Simulation summary

Formula, Space group, Case, Method, Remark, Result, experimental value
SiGe, "P63/mmc, hexagonal", -, DFT-LDA, without LO-TO splitting, highest optical phonon frequency at Γ 265 1/cm, "Si0.5Ge0.5 (diamond-type random alloy, Fd-3m): highest zone-centre phonon 490 cm⁻¹ (film, 300 K, Raman scattering)"
Fe6PtCu intermetallic, "P4/mmm, tetragonal", -, vdW-DF-cx, doubtful: it includes the strain energy of another functional's geometry, enthalpy of formation 0.06 eV per atom, -
platinum oxide PtO, "P42/mmc, tetragonal", -, AM05, -, calculated energy band gap 0.00 eV, PtO (phase not stated): band gap 1.3 eV (anodic passive film on the metal)
In4AsSb3, "P-4m2, tetragonal", -, GGA-PBE, -, mass density 5.376 g/cm3; mean nearest-neighbour distance 2.811 angstrom; a-axis length 4.620 angstrom; c 13.02 angstrom; In-site bond length averaged over the 4 nearest neighbours 2.827 angstrom, -
gallium scandium oxide GaScO3, "R-3c, rhombohedral", same cell size and shape as InScO3, GGA-PBE, -, calculated energy band gap 2.38 eV, -
TaNbAsP, "Cm, monoclinic", +2.4% axial strain in the [010] direction, r²SCAN, -, atomic volume 16.8 Å³ per atom, -
platinum sulfide PtS, "P42/mmc, tetragonal", "+1.5% equibiaxial strain in (001), other strain components zero", GFN1-xTB (tight binding), doubtful: it relaxed to a cell whose proportions differ from the given one's by over 8%; without LO-TO splitting, highest optical phonon frequency at Γ 357 1/cm, -
wurtzite AlSb, "P63mc, hexagonal", -, HSE, -, calculated energy band gap 1.58 eV, "AlSb (zincblende, F-43m): band gap 1.63 eV"
CdHgSTe, P3m1, -, GGA-PBE, doubtful, G_VRH 12.01 GPa; Hill-averaged Young's modulus 32.78 GPa; C11 54.88 GPa; C12 35.54 GPa; C13 27.60 GPa; C33 73.55 GPa, -
SnGeF8, "C2/m, monoclinic", -1% axial strain in the [010] direction, PBE+D3(BJ), -, a-axis length 9.240 angstrom; unit cell dimension b 3.968 angstrom; c 7.949 angstrom; mass density 4.318 g/cm3; mean nearest-neighbour distance 1.855 angstrom; minimum first-shell distance around Sn 1.894 angstrom, -
rutile-type ZrO2, -, -, PET-OMat-S (machine-learned potential), -, atomic volume 13.1 Å³ per atom, "ZrO2 (P21/c): volume 11.73 Å³/atom (298 K, diffraction)"
TiAl3-type TaNi3, -, -, LAK, -, density of states within about 0.2 eV of the Fermi energy 0.360 states/eV per atom; avg. Fermi velocity v_F 4.569 10⁵ m/s, -
CuSbS2O8, "Pm, monoclinic", -, MACE-MPA-0 (machine-learned potential), -, enthalpy of formation -1.33 eV per atom, -
GeHfO3, "Amm2, orthorhombic", at p = 6 GPa, DFT-LDA, -, calculated smallest direct gap 2.957 eV, -
tungsten molybdenum selenide W2MoSe9, "P-3m1, trigonal", -, SCAN, doubtful: it includes the strain energy of another functional's geometry, enthalpy of formation 0.29 eV per atom, -
Cd4SSeTe2, Pm, -1.5% biaxial strain in the (001) plane, PW91, doubtful: the gap is so narrow that the bands may be crossed or inverted, calculated smallest direct gap 0.135 eV, -